| Formula | Symmetry | System | Functional | Remark | Result | expt. |
|---|---|---|---|---|---|---|
| La2MnSnO6 | No. 225 | pressure: 10 GPa | PBE | - | near-Fermi-level density of states (DOS, window half-width ≈ 0.2 eV) 0.397 states/eV per atom; electron spin polarization in an energy window around E_F 14.51 %; largest local magnetic moment (spin contribution) 4.023 μB | - |
| TiSi | Cmmm | -1.2% biaxial strain in the (100) plane | PBEsol | - | near-Fermi-level density of states (DOS, window half-width ≈ 0.2 eV) 0.559 states/eV per atom; strain energy 2.315 meV/atom; ⟨σ_∥⟩ (tension positive) -2.049 GPa | - |
| hcp cadmium metal | - | +1.5% uniaxial strain parallel to [11-20] | PBEsol | - | near-Fermi-level density of states (DOS, window half-width ≈ 0.2 eV) 0.288 states/eV per atom; Fermi-surface average of v_F 12.07 10⁵ m/s; strain energy 0.805 meV/atom; uniaxial stress (tension positive) 0.996 GPa | - |
| TaNbV | No. 74 | -1.5% (001) biaxial strain | PBE | doubtful: the average over energy may be far from the value at the Fermi level itself, and can even change the other way | near-Fermi-level density of states (DOS, window half-width ≈ 0.2 eV) 0.986 states/eV per atom | - |
| ordered Ge0.875Sn0.125 | No. 146 | - | r2SCAN | - | near-Fermi-level density of states (DOS, window half-width ≈ 0.2 eV) 0.188 states/eV per atom | - |
| ZrSi2 | Fddd | -1.5% biaxial strain in the (001) plane | PBEsol | - | near-Fermi-level density of states (DOS, window half-width ≈ 0.2 eV) 0.335 states/eV per atom; strain energy 7.559 meV/atom; ⟨σ_∥⟩ (tension positive) -5.281 GPa | - |
| Sn4C3Ge | No. 156 | +0.75% (11-20) biaxial strain | LDA | - | near-Fermi-level density of states (DOS, window half-width ≈ 0.2 eV) 0.170 states/eV per atom; strain energy 1.455 meV/atom; ⟨σ_∥⟩ (tension positive) 1.563 GPa | - |
| cubic perovskite BaMoO3 | Pm-3m | - | PBEsol | - | near-Fermi-level density of states (DOS, window half-width ≈ 0.2 eV) 0.363 states/eV per atom; arithmetic mean of the Voigt and Reuss shear moduli 95.88 GPa; Young's modulus (Voigt–Reuss–Hill average) 247.7 GPa; elastic tensor component C11 341.8 GPa; elastic tensor component C12 126.3 GPa; elastic tensor component C44 88.70 GPa | shear modulus = 94 GPa (cubic perovskite) |
| SnSi2 | No. 225 | - | PBEsol | - | near-Fermi-level density of states (DOS, window half-width ≈ 0.2 eV) 0.595 states/eV per atom; Fermi-surface average of v_F 10.92 10⁵ m/s; ΔE (vs. P-3m1 phase) 509.9 meV/atom | - |
| TiRu3Al6 | No. 38 | -1% (010) biaxial strain | r2SCAN+rVV10 | - | near-Fermi-level density of states (DOS, window half-width ≈ 0.2 eV) 0.345 states/eV per atom | - |
| NbWS2Se2 | - | isolated sheet, under an in-plane biaxial strain of -0.75% | PBEsol | - | near-Fermi-level density of states (DOS, window half-width ≈ 0.2 eV) 0.666 states/eV per atom; strain energy 2.011 meV/atom; average in-plane stress σ_2D (+ tensile, − compressive) -1.077 N/m | - |
| TiSn2Se6 | R-3 | -1.5% biaxial strain in the (0001) plane | r2SCAN+SOC | - | near-Fermi-level density of states (DOS, window half-width ≈ 0.2 eV) 0.270 states/eV per atom | - |
| Ni2Cu3Al3 | No. 99 | - | WC | - | near-Fermi-level density of states (DOS, window half-width ≈ 0.2 eV) 0.403 states/eV per atom | - |
| CoNiSi2 | No. 26 | -2.4% (001) biaxial strain, out-of-plane dimension fixed | PBE | - | near-Fermi-level density of states (DOS, window half-width ≈ 0.2 eV) 0.330 states/eV per atom | - |
| CoPt3Al6 | No. 156 | +2.4% (0001) biaxial strain, out-of-plane dimension fixed | PBEsol | - | near-Fermi-level density of states (DOS, window half-width ≈ 0.2 eV) 0.346 states/eV per atom; strain energy 18.77 meV/atom; ⟨σ_∥⟩ (tension positive) 7.745 GPa | - |
| rock-salt zirconium mononitride | No. 225 | +0.75% uniaxial strain parallel to [001] | rev-vdW-DF2 | - | near-Fermi-level density of states (DOS, window half-width ≈ 0.2 eV) 0.337 states/eV per atom; Fermi-surface average of v_F 10.11 10⁵ m/s; strain energy 1.087 meV/atom; uniaxial stress (tension positive) 3.702 GPa | - |
| Al | Fm-3m | - | PBE | - | near-Fermi-level density of states (DOS, window half-width ≈ 0.2 eV) 0.394 states/eV per atom; Fermi-surface average of v_F 15.04 10⁵ m/s; arithmetic mean of the Voigt and Reuss shear moduli 32.11 GPa; Young's modulus (Voigt–Reuss–Hill average) 84.83 GPa; elastic tensor component C11 115.5 GPa; elastic tensor component C12 60.59 GPa | shear modulus = 26 GPa (bulk), Young's modulus = 69 GPa (293 K), C11 = 107 GPa (cubic, single crystal, 298 K), C12 = 62.2 GPa (cubic, single crystal) |
| Co | Fm-3m | +2.4% biaxial strain in the (001) plane, other dimensions held | PBEsol | - | near-Fermi-level density of states (DOS, window half-width ≈ 0.2 eV) 1.205 states/eV per atom; Fermi-surface average of v_F 3.650 10⁵ m/s; electron spin polarization in an energy window around E_F -74.36 %; largest local magnetic moment (spin contribution) 1.672 μB; strain energy 17.79 meV/atom; ⟨σ_∥⟩ (tension positive) 11.05 GPa | Co (cubic close-packed (fcc), nanocrystalline, Fm-3m): ordered moment = 1.8 μB (film, 21.6 nm, for Co, 300 K, SQUID magnetometry) |
| nickeline (nickel arsenide) | No. 194 | - | PBEsol | - | near-Fermi-level density of states (DOS, window half-width ≈ 0.2 eV) 0.603 states/eV per atom | - |
| Ni2AsI | No. 160 | pressure: 2 GPa | PBE | - | near-Fermi-level density of states (DOS, window half-width ≈ 0.2 eV) 0.973 states/eV per atom; Fermi-surface average of v_F 3.839 10⁵ m/s | - |
| Pd3Pt2NiGe3 | No. 6 | - | PBEsol | - | near-Fermi-level density of states (DOS, window half-width ≈ 0.2 eV) 0.236 states/eV per atom | - |
| PdNiGe2 | No. 31 | +2.4% (001) biaxial strain | r2SCAN | - | near-Fermi-level density of states (DOS, window half-width ≈ 0.2 eV) 0.280 states/eV per atom | - |
| fluorite-type nickel disilicide | - | ε = -3% along [110], all other strain components zero | LDA | - | near-Fermi-level density of states (DOS, window half-width ≈ 0.2 eV) 0.294 states/eV per atom; Fermi-surface average of v_F 6.314 10⁵ m/s | - |
| Cu2NiSn | Pm | -0.5% uniaxial strain along [100] | PBEsol | - | near-Fermi-level density of states (DOS, window half-width ≈ 0.2 eV) 0.445 states/eV per atom; strain energy 0.144 meV/atom; uniaxial stress (tension positive) -0.553 GPa | - |